We ran PBE+D3(BJ) on SbSeS (C2/m, #12) and found that its average volume per atom is 24.1 Å³/atom.
When TiVO4 (Cmmm, #65) (biaxial ε∥ = +2%, (001) plane) is calculated with DFT-PBE, the average volume per atom is 10.7 Å³/atom.
We ran PET-OMat-S (machine-learned potential) on VMnAs (P4/nmm) and found that its average volume per atom is 14.2 Å³/atom. When VMnAs (P4/nmm) is measured, the volume is 14.97 Å³/atom (diffraction).
When ordered AlAs0.25P0.75 (P-43m, #215) is calculated with DFT-PBEsol, the average volume per atom is 21.0 Å³/atom.
When beta-tridymite SiO2 (pressure: 4 GPa) is calculated with DFT-PBE, the average volume per atom is 16.9 Å³/atom. When SiO2 (P63/mmc) at ambient pressure is measured, the volume is 15.23 Å³/atom (diffraction).
When Mn3Fe3Sn2 (P-6m2, #187) is calculated with SevenNet-l3i5 (machine-learned potential), the average volume per atom is 13.7 Å³/atom.
We ran DFT-r2SCAN on Ag3In3Bi2 (Pm) (at 1.5 GPa) and found that its average volume per atom is 24.0 Å³/atom.
We ran PET-OMat-S (machine-learned potential) on Ti4GeCSn2 (Pm, #6) and found that its average volume per atom is 19.3 Å³/atom.
We ran rVV10 on AlBN2 (Amm2, #38) and found that its average volume per atom is 11.5 Å³/atom.
When K4P3Br3 (Cm) is calculated with rev-vdW-DF2, the average volume per atom is 38.4 Å³/atom.
We ran PBE+D3(BJ) on InGaS2 (P63mc) and found that its average volume per atom is 23.8 Å³/atom.
When ordered Ge0.75Sn0.25 (P6_3mc, #186) is calculated with PET-OMat-S (machine-learned potential), the average volume per atom is 27.1 Å³/atom.
When TiSi2O6 (C2, #5) (biaxial ε∥ = -3%, (001) plane) is calculated with CHGNet 0.3.0 (machine-learned potential), the average volume per atom is 15.2 Å³/atom.
We ran DFT-r2SCAN on NbWC2 (Pmm2, #25) and found that its average volume per atom is 11.0 Å³/atom.
We ran PET-OMat-S (machine-learned potential) on ordered Mg0.5Zn2.5P2 (P-42m, #111) and found that its average volume per atom is 19.2 Å³/atom.
When TiCo6Ge6 (P6/mmm, #191) is calculated with DFT-PBE, the average volume per atom is 13.0 Å³/atom.
We ran PET-OMAD-S (machine-learned potential) on wurtzite AlP (P63mc) (at 2 GPa) and found that its average volume per atom is 20.0 Å³/atom.
We ran DFT (LDA) on ordered VTa0.5Nb0.5O4 (Pm, #6) (spin-restricted) and found that its average volume per atom is 10.5 Å³/atom.
When LaSb3O9 (C222_1, #20) is calculated with SevenNet-l3i5 (machine-learned potential), the average volume per atom is 18.4 Å³/atom. In experiments on LaSb3O9 (P21/m), the volume is 13.25 Å³/atom (293 K, diffraction).
We ran vdW-DF-cx on simple cubic Sb and found that its average volume per atom is 30.0 Å³/atom. As measured, Sb (Pm-3m) has a volume of 31.55 Å³/atom (diffraction).
We ran DFT-PBE on ordered Hf0.75Ti0.25Si2 (C222, #21) (biaxial ε∥ = +1%, (001) plane) and found that its average volume per atom is 16.0 Å³/atom.
We ran DFT-PBE on AuSn3 (Pm-3m, #221) and found that its average volume per atom is 25.1 Å³/atom.
When InAlSe3 (P6_3/mmc, #194) is calculated with DFT (LDA), the average volume per atom is 23.5 Å³/atom.
When ordered Cs0.5Rb0.5SrCl3 (Amm2, #38) (biaxial ε∥ = +0.5%, (001) plane) is calculated with DFT-r2SCAN, the average volume per atom is 33.3 Å³/atom.
When La2InAl2Sb (Imm2, #44) (biaxial ε∥ = -2%, (001) plane) is calculated with DFT-PBE, the average volume per atom is 26.6 Å³/atom.
When AgIn2Sn2 (I4/mmm, #139) (-1% strain applied along the [110] axis) is calculated with DFT-PBEsol, the average volume per atom is 23.9 Å³/atom.
When BaMgF4 (P4/mmm, #123) is calculated with DFT-PBE, the average volume per atom is 15.0 Å³/atom. As measured, BaMgF4 (Cmc21) has a volume of 14.50 Å³/atom (200 K, diffraction).
When perovskite KCoF3 (Pm-3m, #221) is calculated with DFT-PBE, the average volume per atom is 13.8 Å³/atom. In the lab, KCoF3 (Pm-3m) shows a volume of 13.49 Å³/atom (diffraction).
When ordered PbGe0.5Si0.5O4 (C2/m, #12) is calculated with SevenNet-l3i5 (machine-learned potential), the average volume per atom is 11.6 Å³/atom.
When LuSi2NbO8 (I-4m2) is calculated with DFT-PBEsol, the average volume per atom is 10.7 Å³/atom.
We ran PBE+D3(BJ) on In4TeSeS2 (P3m1) and found that its average volume per atom is 29.2 Å³/atom.
We ran optB88-vdW on Zr2SiGe (C2/m) and found that its average volume per atom is 19.3 Å³/atom.